## Ga5N2PAs2 in R3m
DFT-PBEsol results
formation energy: -0.15 eV per atom

## CsZnBiBr6 in P312, on the lattice of CsCdBiBr6
DFT-PBEsol results
calculated band gap: 3.26 eV

## Al5AsSb4 in R3m, +3% uniaxial strain along [1-100], other dimensions held
rMGGAC results
calculated smallest direct gap: 1.293 eV

## ordered In0.5Ga0.5F3 in No. 148
PET-MAD-S 1.6 (machine-learned potential) results
lowest optical phonon at the zone centre (negative if imaginary): 137.6 cm⁻¹

## Ag1 Cl4 Cu3 in No. 121, biaxially strained by +0.8% in the (001) plane
hybrid DFT (HSE06) results
lowest optical phonon at the zone centre (negative if imaginary): 36.08 cm⁻¹

## Cd1 Pb3 S5 Sn1 in No. 160, -1% [0001] uniaxial strain
DFT-PBEsol results
remark: without LO-TO splitting
highest zone-center phonon: 242 cm⁻¹

## Cs1 F6 I1 in No. 148, biaxially strained by +1% in the (10-10) plane
DFT (LDA) results
calculated smallest direct gap: 3.782 eV

## Ta2Pt in I4/mcm
optB86b-vdW results
formation energy: -0.41 eV per atom

## Sc2 Te3 in No. 15, 4 GPa
r²SCAN+rVV10 results
density of states within about 0.2 eV of the Fermi level: 0.038 states/eV per atom

## Bi1 Te1 Y2 in No. 166
DFT-PBEsol results
formation energy: -1.19 eV per atom

## Pd5 Sn1 in No. 12, biaxially strained by +1.5% in the (010) plane
DFT-PBEsol results
calculated band gap: 0.00 eV

## As1 B1 Ga1 N1 in No. 187
r²SCAN+rVV10 results
hole mass (harmonic mean over directions): 0.191 m_e

## Bi3 Cl1 O4 in No. 123
SevenNet-0 (machine-learned potential) results
volume: 18.1 Å³ per atom
experimental value: Bi3 Cl1 O4 (C2/c): volume = 18.66 Å³/atom (293 K, diffraction)

## TiGe in P-6m2, on the lattice of SnGe
DFT (LDA) results
magnetic moment: 0.15 μB per atom

## Pd1 Si2 in No. 140
TM results
density of states within about 0.2 eV of the Fermi level: 0.360 states/eV per atom

## MgGeO3 in Pmma
HSE06+D3(BJ) results
calculated band gap: 3.65 eV
experimental value: MgGeO3 (Pbca): optical gap = 5.68 eV (polycrystal, 295 K, diffuse reflectance)

## Hg2 Mg1 S3 in No. 9, +3.6% [010] uniaxial strain
MACE-MPA-0 (machine-learned potential) results
energy relative to the unstrained cell: 4.792 meV/atom
uniaxial stress, positive in tension: 1.661 GPa

## NaTlFe2O4 in C2
DFT-PBEsol results
density: 4.775 g/cm³
mean distance to the nearest neighbour: 1.998 Å
lattice constant a: 7.814 Å
lattice constant c: 4.726 Å
β of the conventional cell: 122.4 °
mean distance from the O site to its 2 nearest neighbours: 1.861 Å

## Al1 O1 Se2 Y1 in No. 129
MACE-MPA-0 (machine-learned potential) results
formation energy: -1.95 eV per atom

## monoclinic AlNbO4 in C2/m, +2% biaxial strain in the (001) plane, other dimensions held
DFT (r2SCAN) results
static dielectric constant: 14.5
experimental value: unstrained AlNbO4 (C2/m): static permittivity = 12 (ceramic, at microwave frequency)

## ordered Si0.5Ge0.125Sn0.375 in No. 3
hybrid DFT (HSE06) results
volume: 25.4 Å³ per atom

## SiGe in C2/c
r²SCAN+rVV10 results
volume: 21.2 Å³ per atom

## Ca1 O4 Ru1 in No. 88
DFT (r2SCAN) results
volume: 12.9 Å³ per atom

## Cd3Zn2S4Se in R3m, -1% uniaxial strain along [11-20]
DFT (r2SCAN) results
remark: without LO-TO splitting
highest zone-center phonon: 334 cm⁻¹

## Al1 B4 N5 in No. 160, 15 GPa
hybrid DFT (HSE06) results
calculated band gap: 4.11 eV

## Ag1 Br1 I2 Sr1 in No. 5
GW (G₀W₀@r²SCAN) results
calculated band gap: 4.34 eV

## IrPt4 in I4/m
PET-OMat-S (machine-learned potential) results
formation energy: 0.04 eV per atom

## Ir1 Ti1 Y1 Zn1 in No. 216
DFT-PBEsol results
formation energy: -0.40 eV per atom

## Al1 Bi1 Ga1 Sb1 in No. 9
DFT (r2SCAN) results
remark: doubtful: the gap is so narrow that the bands may be inverted
hole mass (harmonic mean over directions): 0.038 m_e

## Al1 Lu2 Ni2 in No. 71
DFT (r2SCAN) results
lattice constant a: 4.104 Å
lattice constant b: 5.274 Å
lattice constant c: 8.077 Å
density: 9.390 g/cm³
mean distance to the nearest neighbour: 2.595 Å

## Ag2 Sr1 Te2 in No. 164
PET-OMat-S (machine-learned potential) results
volume: 29.9 Å³ per atom

## GaAl3N4 in Amm2, +1% uniaxial strain along [100]
DFT-PBEsol results
energy relative to the unstrained cell: 0.968 meV/atom
uniaxial stress, positive in tension: 2.945 GPa